Computed values

| Formula | Space group | System | lab value | Theory | Cell volume per atom [Å^3/atom] |
|---|---|---|---|---|---|
| monoclinic AsBi$_3$NbTa$_3$ | Cm, monoclinic | - | - | PET-OMAD-S (machine-learned potential) | 21.1 |
| rhombohedral tantalum disulphide (TaS$_2$) | R$\bar{3}$m, rhombohedral | biaxially strained by -1.6% in the (0001) plane | unstrained TaS2 (Fmm2): volume = 35.06 Å³/atom (diffraction) | r2SCAN+rVV10 | 19.4 |
| η-N$_2$Ti$_3$ | - | pressurized to 10 GPa | - | MACE-MPA-0 (machine-learned potential) | 10.8 |
| monoclinic CuNb$_4$ | C2/m, monoclinic | - | - | hybrid DFT (HSE06) | 16.9 |
| trigonal Ag$_2$BaP$_2$Sr | P$\bar{3}$m1, trigonal | - | - | DFT-PBEsol | 23.9 |
| zinc-blende aluminium arsenide | - | biaxially strained by -0.5% in the (111) plane | unstrained AlAs (F-43m): volume = 22.67 Å³/atom (diffraction) | DFT-PBEsol | 22.7 |
| tetragonal B$_2$NP | I$\bar{4}$2d, tetragonal | biaxially strained by -2.4% in the (001) plane | - | DFT-PBEsol | 8.2 |
| tetragonal Ba$_2$P | I4/mmm, tetragonal | - | - | r2SCAN+SOC | 35.9 |
| tetragonal ordered In$_{0.5}$Ga$_{0.5}$Te | P4/mmm, tetragonal | - | - | DFT-PBEsol | 27.0 |
| orthorhombic LaOSe$_2$Tl | Aem2, orthorhombic | - | - | DFT (r2SCAN) | 23.8 |
| hexagonal Hf$_2$In | P6$_3$/mmc, hexagonal | - | - | PET-OMAD-S (machine-learned potential) | 21.1 |
| L12 InPt$_3$ | Pm$\bar{3}$m, cubic | uniaxial strain ∥ [001]: +1.2% | unstrained InPt3 (Pm-3m): volume = 15.86 Å³/atom (diffraction) | PET-OMat-S (machine-learned potential) | 16.6 |